Calculations on Te2V2O9 [Fdd2, orthorhombic] (ε_biax = +1% in the (001) plane) with PBE yield a calculated band gap of 2.23 eV. In experiments on Te2V2O9 (Fdd2), the optical gap is 2.0 eV (roughly, from the cutoff near 620 nm, at an unstated temperature, by optical transmission, on a single crystal).
Calculations on villiaumite (sodium fluoride) (ε_biax = +1% in the (001) plane) with PBEsol yield a calculated band gap of 6.30 eV. Measurements on unstrained NaF (NaCl structure, Fm-3m) find a band gap of 11.6 eV.
With WC, we obtain for Lu4NiCd [F-43m, cubic] (remark: doubtful: it includes the strain energy of another functional's geometry) a heat of formation of -0.31 eV per atom.
Calculations on HfZrTiN3 [P3m1, trigonal] with PET-MAD-S 1.6 (machine-learned potential) yield an elastic modulus C44 of 177.1 GPa, a polycrystalline Poisson's ratio ν (Hill average) of 0.238, a longitudinal sound velocity vl (polycrystalline) of 6.760 km/s, an isotropic aggregate VS of 3.964 km/s and a Debye temperature derived from elastic moduli of 585.9 K.
Calculations on Zn2HfSnO6 [R3] (-2% biaxial strain in the (0001) plane) with PBEsol yield a strain energy per atom of 9.722 meV per atom.
With HSEsol, we obtain for low cristobalite (silicon(IV) oxide) (external pressure of 5 GPa) a calculated band gap of 7.55 eV. When SiO2 (phase not stated) at ambient pressure is measured, the band gap is 9.0 eV (300 K).
Calculations on BaPd2As2 [P4/mmm, tetragonal] with PBEsol (remark: without LO-TO splitting) yield a highest-frequency Γ mode without LO–TO splitting of 221 cm-1.
Calculations on a nanosheet of platinum disulphide with PBE yield an average two-dimensional elastic modulus E2D of 79.86 N/m.